First-principles data

Crystal & Space group & System & Method & Remark & Result & expt. \\
\hline
face-centered cubic xenon & - & - & HSE06+D3 & - & calculated smallest direct gap 7.383 eV; harmonic mean of the directional hole effective masses 1.978 m_0 & band gap = 9.3 eV (exciton series limit in absorption and reflection) \\
PdAuAl₂ & P3̄m1 & - & HSE03 & - & calculated E_gap 0.00 eV & - \\
Cd₃Mg₃TeS₃Se₂ & Cm & - & SevenNet-l3i5 (machine-learned potential) & - & atomic volume 27.6 A^3/atom & - \\
Zr₃GaN & Cmcm & +2% uniaxial strain along [001] & DFT-r2SCAN & - & a-axis length 3.382 Å; b-axis length 11.35 Å; cell parameter along the c axis 9.027 Å; crystallographic density D_x 6.848 g/cm3; mean NN distance 2.387 Å; shortest Ga nearest-neighbour distance 2.822 Å & - \\
ordered Cs₁.₅Rb₀.₅Se & Fmmm & - & HISS+SOC & doubtful: it includes the strain energy of another functional's geometry & ΔE relative to the P4̄m2 configuration -0.864 meV/atom & - \\
YAg₅ & C2/m & on the lattice of ScAg5 & DFT-PBEsol & - & D(E) averaged from about 0.2 eV below to about 0.2 eV above E_F 0.407 states/eV per atom; G_VRH 33.15 GPa; modulus of elasticity (Hill average) 92.01 GPa; ν (Hill average) 0.388; v_L (polycrystal) 4.237 km/s; polycrystalline transverse sound velocity 1.813 km/s & - \\
Rb4Ta3NbO12 & Im-3m & - & DFT-PBEsol & - & atomic volume 13.0 A^3/atom & - \\
ZrSn₃Se₈ & P3̄m1 & +1.12% shear strain between [11-20] and [0001] & PBEsol0 & - & calculated smallest direct gap 1.607 eV & - \\
Cd8S3O2SeTe2 & Pmm2 & - & SevenNet-l3i5 (machine-learned potential) & - & atomic volume 26.1 A^3/atom & - \\
Cd₅ZnSSe₅ & P3m1 & -3% biaxial strain in the (0001) plane, other dimensions held & PBE0-1/3 & - & calculated smallest direct gap 2.841 eV & - \\
SnGeAs₄Te₈ & C2/m & - & r2SCAN+rVV10 & - & atomic volume 28.5 A^3/atom & - \\
Hg₈S₆TeSe & Pm & - & Stillinger-Weber (force field) & - & lowest optical phonon frequency at Γ (imaginary shown as negative) 33.08 1/cm & - \\
Ca₂USb₂O₁₀ & C2/m & - & DFT-r2SCAN & doubtful & harmonic mean of the directional hole effective masses 2.182 m_0 & - \\
titanium monosulfide & P6₃/mmc & at 3 GPa & DFT-HSE06 & - & calculated E_gap 0.00 eV & - \\
SrAg₂SiO₃Se & P1 & - & MACE-MPA-0+D3(BJ) (machine-learned potential) & - & lowest optical phonon frequency at Γ (imaginary shown as negative) 49.63 1/cm & - \\
Rb2SI4 & I4/mmm & - & DFT-PBEsol & - & atomic volume 44.2 A^3/atom & - \\